Computed values

HfTiO4 (space group I-4m2), +1.2% biaxial strain in the (001) plane | DFT-PBEsol | lattice constant a 3.925 angstrom | c-axis length 9.869 angstrom | ρ 6.344 g/cm3 | mean NN distance 1.982 angstrom | shortest center-to-vertex distance in the Hf coordination polyhedron 2.027 angstrom | distance from Hf to its farthest first-shell neighbor 2.119 angstrom; vs expt.: unstrained HfTiO4 (Pbcn): density 7.21 g/cm³
Ni$_{2}$PtCo$_{9}$ (space group No. 123) | PET-OMat-S (machine-learned potential) | elastic stiffness constant C$_{44}$ 140.5 GPa | isotropic Poisson ratio (VRH) 0.239 | isotropic aggregate V$_{P}$ 5.250 km/s | polycrystalline transverse sound velocity 3.073 km/s | elastic Debye temperature θ$_{D}$ 452.3 K
CsNaGeF$_{6}$ (space group No. 216) | DFT-PBEsol | formation energy -2.7 eV atom⁻¹
ReMoS$_{2}$Se$_{2}$, 2D form, biaxial in-plane strain ε = +1.5% | PBE+SOC | density of states within about 0.2 eV of the Fermi energy 0.524 states/eV per atom
Fe3Co2Ni (space group P-3m1) | SevenNet-0 (machine-learned potential) | cell volume per atom 12 Å³ per atom
B2 FeCo | DFT (LDA) | magnetic moment per atom 2.1 Bohr magnetons per atom; vs expt.: saturation moment per atom 2.4 μB (nearly complete atomic order)
Pd$_{3}$Pt$_{2}$Fe$_{4}$Mn (space group No. 6), in the MnFe$_{4}$Pt$_{2}$Ni$_{3}$ lattice | DFT-PBE | mean NN distance 2.576 angstrom | mean bond length between the Pd site and its 12 nearest neighbours 2.614 angstrom
Pt$_{2}$BaTe$_{3}$ (space group No. 92) | revPBE | m$_{e}$* 0.91 m0
YBi2O4Cl (space group P4/mmm), +2.25% uniaxial strain along [001] | PET-MAD-S 1.6 (machine-learned potential) | cell volume per atom 17 Å³ per atom; vs expt.: unstrained YBi2O4Cl (P4/mmm): volume 16.46 Å³/atom (diffraction)
BiVC2 (space group P63mc), +1.2% biaxial strain in the (0001) plane | SevenNet-0+D3(BJ) (machine-learned potential) (remark: doubtful: it relaxed to a cell whose proportions differ from the given one's by over 8%) | cell volume per atom 15 Å³ per atom
BiSi3 (space group Im-3m) | WC | cell volume per atom 21 Å³ per atom
TiNb$_{2}$O$_{6}$ (space group No. 164) | rSCAN | magnetic moment per atom 0.1 Bohr magnetons per atom
ordered Sn$_{0.5}$Ge$_{0.5}$ (space group No. 69) | DFT-PBE | distance from Ge to its farthest first-shell neighbor 2.860 angstrom
GeSi5N8 (space group Pm), -2.4% biaxial strain in the (001) plane | HSE06@PBE | calculated minimum direct band gap 5.707 eV
CdPbS$_{2}$ (space group No. 166) | DFT-HSE06 | calculated minimum direct band gap 1.753 eV
InI (space group Cmcm) | DFT-r2SCAN | min. optical phonon freq. at Γ (imag. as negative) 18.01 cm⁻¹
HfSeS (space group No. 156) | PBE+D3(BJ) | m$_{e}$* 0.50 m0
ZnMnMgN$_{3}$ (space group No. 9), -2.4% biaxial strain parallel to (100) | DFT-PBE | lattice constant a 9.920 angstrom | b lattice parameter 5.486 angstrom | c-axis length 5.056 angstrom | ρ 4.506 g/cm3 | mean NN distance 1.855 angstrom | shortest center-to-vertex distance in the Mg coordination polyhedron 2.068 angstrom
SnMoS2Se2 (space group P2/m) | DFT (LDA) (remark: doubtful: it includes the strain energy of another functional's geometry) | formation energy -0.4 eV atom⁻¹
GeSi3O8 (space group C2) | DFT-PBE | m$_{e}$* 0.62 m0
CdI2-type titanium ditelluride | PBE+D3(BJ) | density of states within about 0.2 eV of the Fermi energy 0.475 states/eV per atom | Fermi velocity averaged over the Fermi surface 4.594 10⁵ m/s | G$_{H}$ 27.67 GPa | VRH-averaged elastic modulus E 68.05 GPa | elastic stiffness constant C$_{11}$ 89.27 GPa | elastic stiffness constant C$_{12}$ 24.04 GPa
Pd$_{2}$BaSb$_{2}$ (space group No. 123), -2% biaxial strain parallel to (001) | DFT-PBEsol | density of states within about 0.2 eV of the Fermi energy 0.529 states/eV per atom | strain-induced change in total energy 7.760 meV per atom | mean biaxial stress (tension positive) -2.400 GPa
Ga$_{3}$Co$_{2}$Ir (space group No. 123), 9 GPa | vdW-DF-C09 | magnetic moment per atom 0.1 Bohr magnetons per atom
WS2 (space group P63/mmc), +0.75% uniaxial strain along [1-100] | GFN1-xTB (tight binding) | cell volume per atom 17 Å³ per atom; vs expt.: unstrained WS2 (P63/mmc): volume 17.68 Å³/atom (diffraction)